First-principles data

Crystal & Symmetry & Method & Volume [Å³/atom] & observed \\
\hline
SrPd2As2 & No. 139 & r²SCAN & 20 & - \\
rock-salt RbH & Fm-3m & optB88-vdW & 26 & volume 27.35 Å³/atom (298 K, diffraction) \\
LiAlO2 & P41212 & PET-OMAD-S (machine-learned potential) & 10 & volume 10.43 Å³/atom (345 K, diffraction) \\
ordered Sn0.25Ge0.75I2 & No. 166 & DFT-LDA & 35 & - \\
WC-type NbN & P-6m2 & r²SCAN & 11 & volume 10.44 Å³/atom (diffraction) \\
Ni4TiSiO8 & No. 216 & GGA-PBEsol & 10 & - \\
rock salt MgSe & No. 225 & revPBE & 21 & - \\
alpha-Ta & - & EAM (force field) & 18 & volume 18.01 Å³/atom (diffraction) \\